compound & space group & case & theory & remark & result & experiment \\
\hline
ordered Mo3Ga0.5Al0.5 & Pm-3 & - & MACE-MPA-0 (machine-learned potential) & - & speed of sound (longitudinal, polycrystalline) 6.737 km/s; transverse sound velocity vt of the polycrystalline aggregate 3.402 km/s; Debye temperature from elastic constants 456.7 K & - \\
La3Cr5PbO14 & P321 & - & r2SCAN & - & largest local spin magnetic moment μ_spin 2.840 μB & - \\
ordered Ba0.5Ca0.5ZrO3 & P4/mmm & - & r²SCANh & - & calculated min. direct gap 4.970 eV & - \\
Zn2SiO4-II & - & -3% biaxial strain in the (001) plane & HSE06@PBE & - & calculated energy band gap 4.59 eV & unstrained Zn2SiO4 (willemite, R-3): band gap 5.4 eV \\
MnPdNiIn & F-43m & - & PBEsol & - & average volume per atom 14.6 Å3/atom & - \\
VIrSi & Pnma & - & PBE & - & heat of formation -0.66 eV/atom & - \\
Sc3GaO6 & R3 & - & PBE & - & effective mass of electrons 1.71 mₑ & - \\
hexagonal FeGe & P6/mmm & - & RPBE & - & near-Fermi-level density of states (DOS, window half-width ≈ 0.2 eV) 0.721 states/eV per atom; spin polarisation of the electronic states near the Fermi level -52.03 %; largest local spin magnetic moment μ_spin 1.378 μB & ordered moment 1.5 μB (B35-type hexagonal kagome (CoSn type), single crystal, for Fe, neutron scattering) \\
Ti3C2Ge & P63/mmc & - & PBEsol & - & average volume per atom 12.0 Å3/atom & - \\
InGaO3 & R32 & +3% biaxial strain in the (10-10) plane, other dimensions held & PBEsol & doubtful & E(ε) − E(0) 23.02 meV/atom & - \\
ordered BiTe0.5Se0.5 & P3m1 & +0.75% biaxial strain in the (0001) plane & PBE+D3(BJ) & - & lattice parameter along the a axis 4.351 Å; c 22.93 Å; D_calc 8.276 g/cm³; mean nearest-neighbor separation 3.022 Å; minimum distance from Bi to its nearest neighbors 2.913 Å; maximum distance from Bi to its first-shell neighbors 3.394 Å & - \\
FeNbSe4 & Cm & +1% biaxial strain in the (100) plane & PBE+D3(BJ) & - & lattice parameter along the a axis 12.56 Å; lattice parameter b 3.410 Å; c 5.627 Å; D_calc 6.473 g/cm³; mean nearest-neighbor separation 2.444 Å; minimum distance from Fe to its nearest neighbors 2.413 Å & - \\
Se2SiO6 & P21/c & - & LDA & - & lattice parameter along the a axis 4.905 Å; lattice parameter b 6.485 Å; c 8.482 Å; D_calc 4.199 g/cm³; mean nearest-neighbor separation 1.732 Å; interaxial angle β in the conventional cell 124.2 degrees & - \\
TaCoAl & Cmmm & at 3 GPa & PBE & - & near-Fermi-level density of states (DOS, window half-width ≈ 0.2 eV) 0.800 states/eV per atom & - \\
ordered Sn0.4Si0.1Ge0.5 & Imm2 & +3% biaxial strain in the (001) plane & r2SCAN & - & maximum distance from Sn to its first-shell neighbors 2.797 Å; strain perpendicular to the (001) plane -2.474 % & - \\
4H-SiC & - & +1.5% biaxial strain in the (0001) plane & SCAN & - & effective mass of electrons 0.34 mₑ & unstrained SiC (4H, P63mc): electron mass 0.36 m_e (300 K) \\
YSc2InN4 & R3m & - & HSE06+D3(BJ) & - & calculated energy band gap 1.81 eV & - \\
ordered Sn0.5Si1.5GeC & Pmm2 & - & PBEsol & - & lattice parameter along the a axis 3.192 Å; lattice parameter b 3.792 Å; c 10.80 Å; D_calc 4.729 g/cm³; mean nearest-neighbor separation 2.074 Å & - \\
tetragonal BaTiO3 & P4mm & -0.75% biaxial strain in the (001) plane & GW (G0W0 from PBE) & - & calculated energy band gap 3.39 eV & unstrained BaTiO3 (perovskite, P4mm): band gap 3.3 eV (approximate) \\
ordered Hf0.5Zr0.5C & R-3m & - & PBE & - & near-Fermi-level density of states (DOS, window half-width ≈ 0.2 eV) 0.148 states/eV per atom & - \\
HgZn2SSe2 & Imm2 & - & MACE-MPA-0 (machine-learned potential) & without LO-TO splitting & ω_max(Γ) 256 cm^-1 & - \\
γ-CuI & - & +2% biaxial strain in the (111) plane & HSE06 & - & calculated energy band gap 1.97 eV & unstrained CuI (γ, F-43m): band gap 3.1 eV (direct) \\
Mo3ReS4Se4 & P3m1 & - & MACE-MPA-0 (machine-learned potential) & doubtful: it includes the strain energy of another functional's geometry & heat of formation -0.59 eV/atom & - \\
Li3AgH4 & R-3m & - & PBE & - & calculated energy band gap 1.28 eV & - \\
SrSnHf2O6 & P4/mmm & - & PBEsol & - & modulus of rigidity (Hill average) 94.32 GPa; E_VRH 240.6 GPa; C11 363.1 GPa; C12 87.25 GPa; C13 85.28 GPa & - \\
Pb3ZrTi2O9 & Cmmm & - & r2SCAN & - & average volume per atom 13.0 Å3/atom & - \\
ReMoO6 & P4/mmm & -1% uniaxial strain along [100] & MACE-MPA-0 (machine-learned potential) & - & E(ε) − E(0) 2.346 meV/atom; uniaxial stress σ (positive in tension) -5.471 GPa & - \\
ordered MgSe0.8Te0.2 & I-4m2 & - & PET-OMAD-S (machine-learned potential) & - & average volume per atom 27.5 Å3/atom & - \\
FeCoPdAu & Pmmm & - & PBEsol & - & near-Fermi-level density of states (DOS, window half-width ≈ 0.2 eV) 0.880 states/eV per atom; Fermi velocity averaged over the Fermi surface 3.035 10⁵ m/s; spin polarisation of the electronic states near the Fermi level -66.04 %; largest local spin magnetic moment μ_spin 3.012 μB & - \\
ordered In0.25Ga0.5Al0.25P & Cm & - & MACE-MPA-0 (machine-learned potential) & - & average volume per atom 22.3 Å3/atom & - \\
ordered W0.5Mo0.5Te2 & P-6m2 & - & PET-MAD-S 1.6+D3(BJ) (machine-learned potential) & - & compression modulus 35 GPa & - \\
InGa2Al3N6 & P3m1 & -2% uniaxial strain along [0001] & PBEsol & - & lattice parameter along the a axis 3.214 Å; c 15.34 Å; D_calc 5.074 g/cm³; mean nearest-neighbor separation 1.914 Å; minimum distance from N to its nearest neighbors 1.860 Å; maximum distance from N to its first-shell neighbors 2.157 Å & - \\